DFT results

| crystal | symmetry | system | functional | remark | highest optical phonon frequency at Γ [cm^-1] | measured |
|---|---|---|---|---|---|---|
| trigonal Pb₃S₂Te | P3̄m1 | - | r2SCAN meta-GGA | without LO-TO splitting | 222 | - |
| monoclinic Ba₂AgAuO₄ | C2/m | +1.12% shear strain between [100] and [001] | HSE06 hybrid DFT | without LO-TO splitting | 575 | - |
| KYS2 | R-3m | -1% biaxial strain in the (11-20) plane | PET-OMAD-S (machine-learned potential) | without LO-TO splitting | 270 | - |
| monoclinic AgSb₃S₆ | C2/m | - | DFT (PBEsol) | without LO-TO splitting | 304 | - |
| tetragonal Cu₂ZnPbSe₄ | I4̄2m | - | r2SCAN meta-GGA | without LO-TO splitting | 219 | - |
| tetragonal InGaAsP | P4̄m2 | +0.75% uniaxial strain along [001] | DFT (PBEsol) | without LO-TO splitting | 340 | - |
| alpha-Pt₂Si | - | -1% uniaxial strain along [001] | MACE-MPA-0 (machine-learned potential) | without LO-TO splitting | 307 | - |
| Cs2Ba2AsSb | P4mm | - | r2SCAN meta-GGA | without LO-TO splitting | 116 | - |
| rhombohedral ordered CdSe₀.₆Te₀.₄ | R3m | +1.5% uniaxial strain along [0001] | r2SCAN meta-GGA | without LO-TO splitting | 192 | - |
| tetragonal ordered Mg₀.₆Zn₀.₄Te | I4̄m2 | on the lattice of Cd3Zn2Te5 | DFT (PBEsol) | without LO-TO splitting | 289 | - |
| monoclinic W₃Ni₂ | C2/m | - | SevenNet-l3i5 (machine-learned potential) | without LO-TO splitting | 245 | - |
| trigonal CaSn₂S₃ | P3̄m1 | - | PET-MAD-S 1.6 (machine-learned potential) | without LO-TO splitting | 268 | - |
| tetragonal Sc₃TiIn₄ | I4/mmm | on the lattice of LuSc3In4 | HSE06 hybrid DFT | without LO-TO splitting | 216 | - |
| A15 Ta₃Au | Pm3̄n | +1% biaxial strain in the (001) plane | MACE-MPA-0 (machine-learned potential) | without LO-TO splitting | 89 | - |
| tetragonal ordered Ga₀.₈Al₀.₂N | I4̄ | - | PET-OMAD-S (machine-learned potential) | without LO-TO splitting | 687 | - |
| YZn2SbO6 | R3 | - | DFT (PBEsol) | without LO-TO splitting | 680 | - |
| orthorhombic LiTiNO | Pmmn | - | DFT (PBEsol) | without LO-TO splitting | 639 | - |
| cubic MgCaScIn | F4̄3m | - | SG4 | without LO-TO splitting | 231 | - |
| ICl | P21/c | - | HSE06+D3(BJ) | without LO-TO splitting | 354 | - |
| tetragonal SrPtSn₂Si | I4mm | - | DFT (PBEsol) | without LO-TO splitting | 364 | - |
| tetragonal MgSO₄ | I4₁/amd | - | r2SCAN meta-GGA | without LO-TO splitting | 1147 | MgSO4 (Pnma): highest zone-centre phonon 1256 cm⁻¹ (powder, Raman spectroscopy) |
| trigonal RbHgScF₆ | P312 | -2.4% uniaxial strain along [11-20] | DFT (PBEsol) | without LO-TO splitting | 471 | - |
| trigonal In₂GaAlAs₄ | P3m1 | - | GFN1-xTB (tight binding) | without LO-TO splitting | 327 | - |
| rhombohedral Sb₂S₂Se | R3̄m | at 3 GPa | r2SCAN+D3(BJ) | without LO-TO splitting | 297 | - |
| NiSiGe | F-43m | - | DFT (PBEsol) | without LO-TO splitting | 274 | - |
| monoclinic MgSF | C2/m | - | vdW-DF-cx | without LO-TO splitting | 504 | - |
| tetragonal Ti₂SiC | P4/mmm | - | DFT (PBEsol) | without LO-TO splitting | 548 | - |
| tetragonal ordered In₀.₅Ga₀.₅Sb | P4̄m2 | +3.6% shear strain between [110] and [001] | SOGGA | without LO-TO splitting | 210 | - |
| tetragonal MgCu₂SnTe₄ | I4̄2m | - | DFT (PBEsol) | without LO-TO splitting | 267 | - |
| tetragonal CsF₂ | I4/mmm | +5.4% shear strain between [110] and [001] | r2SCAN meta-GGA | doubtful: the cell may not be fully relaxed; without LO-TO splitting | 323 | - |
| BaLaIn2 | P4/mmm | - | PET-OMAD-S (machine-learned potential) | without LO-TO splitting | 98 | - |
| orthorhombic TiRh₂ | Cmmm | +1% biaxial strain in the (001) plane | PET-OMAD-S (machine-learned potential) | without LO-TO splitting | 272 | - |